First-principles data

According to HSE06, Fr2Li3I4Br in C2/m (remark: doubtful: it includes the strain energy of another functional's geometry) has an energy relative to the composition-weighted average of Fr2Li3I5 and Fr2Li3Br5 in their C2/m forms of -5.618 meV per atom. At the Stillinger-Weber (force field) level, 2H-zinc sulfide (uniaxial strain ε = -1.6% along [11-20]) shows an E_strain of 1.175 meV per atom and a σ (uniaxial, tension positive) of -1.220 GPa. At the SOGGA level, delafossite silver indium oxide in R-3m, no. 166 (uniaxial strain ε = -1% along [11-20]) (remark: without LO-TO splitting) shows a highest phonon wavenumber at q = 0 (without LO–TO splitting) of 606 1/cm. When unstrained AgInO2 (3-layer polytype, R-3m) is measured, the highest zone-centre phonon is 614 cm⁻¹ (powder, Raman). According to AM05, NiAs-type AlAs in P63/mmc (+2% uniaxial strain along [0001], other dimensions held) (remark: without LO-TO splitting) has a highest phonon wavenumber at q = 0 (without LO–TO splitting) of 360 1/cm. Experimentally, unstrained AlAs (zinc blende, F-43m) has a highest zone-centre phonon of 363 cm⁻¹ (Raman). At the MACE-MPA-0 (machine-learned potential) level, cubic NiGaAs in F-43m, no. 216 shows a lowest optical-branch frequency at the BZ center (negative for an imaginary mode) of 150.0 1/cm. According to r2SCAN, hexagonal NaCaLuH6 in P-6, no. 174 has a mean atomic volume of 11 Å³ per atom. According to HSE06, tetragonal Mn2FeAl in P4/mmm, no. 123 (remark: doubtful: it relaxed to a cell whose proportions differ from the given one's by over 8%) has a lowest optical-branch frequency at the BZ center (negative for an imaginary mode) of 191.2 1/cm. At the PBEsol level, orthorhombic NbB4 in Immm, no. 71 shows an E_form of -0.1 eV per atom. At the HSE06+BSE level, rhombohedral Li2TeBr6 in R-3, no. 148 shows an E_b^exc of the direct-exciton ground state of 0.748 eV, a first bright exciton energy E_X of 2.668 eV and a n at 589 nm including e–h interaction of 2.471. According to PBEsol, rhombohedral In2Al5As4Bi3 in R3m, no. 160 has a C44 of 19.28 GPa, a Poisson's ratio ν_H in the Hill approximation of 0.309, a polycrystalline longitudinal elastic wave velocity v_l of 3.878 km s⁻¹, a transverse acoustic velocity v_T in polycrystalline form of 2.038 km s⁻¹ and a Debye temperature from elastic constants of 223.5 K. At the rVV10 level, rhombohedral CNH6F in R3m, no. 160 (+1% (0001) biaxial strain) (remark: without LO-TO splitting) shows a highest phonon wavenumber at q = 0 (without LO–TO splitting) of 3049 1/cm. At the r²SCAN+SOC level, CuInSn in P21/m shows a D(E) averaged from about 0.2 eV below to about 0.2 eV above E_F of 0.270 states/eV per atom. According to HSE06, trigonal Pd3InCu2 in P-3m1, no. 164 has a calculated band gap of 0.0 eV. According to rSCAN, MoGaB4 in P6/mmm has a mean atomic volume of 9 Å³ per atom. At the r2SCAN level, tetragonal ordered Rb1.5K0.5O in P-4m2, no. 115 shows a hole eff. mass (directional harmonic avg.) of 3.320 m0. At the HSE06 level, cubic AlVO4 (aluminum vanadate) in Fd-3m, no. 227 shows a lowest optical-branch frequency at the BZ center (negative for an imaginary mode) of 153.6 1/cm. At the AM05 level, orthorhombic RhAsTe in Pca2_1, no. 29 shows a calculated E_g^dir of 0.955 eV. At the HSE06+D3(BJ) level, monoclinic ordered SbN2Se0.5S1.5 in Cm, no. 8 shows an E_form of -0.1 eV per atom. According to r²SCAN+rVV10, monoclinic HgCN2 (mercury(II) cyanamide) in P2_1/c, no. 14 has a calculated band gap of 2.2 eV. At the PBEsol level, Cr2Pd in P4/nmm (at 2 GPa) shows a mean atomic volume of 12 Å³ per atom. At the PET-OMAD-S (machine-learned potential) level, rhombohedral ordered Cd0.75Mg0.25S0.5Te0.5 in R3m, no. 160 shows a mean atomic volume of 29 Å³ per atom. According to r2SCAN, cubic FeIr7 in Fm-3m, no. 225 (remark: not the ground state) has a unit cell dimension a of 7.664 Å, a volumetric mass density of 20.68 g/cm3 and an avg. NN distance r_NN of 2.710 Å. At the vdW-DF3-opt2 level, monoclinic K2CaCl4 in C2/m, no. 12 shows an E_form of -2.4 eV per atom. According to rVV10, hexagonal ordered GaTe0.5S0.5 in P6_3mc, no. 186 has a calculated E_g^dir of 0.585 eV.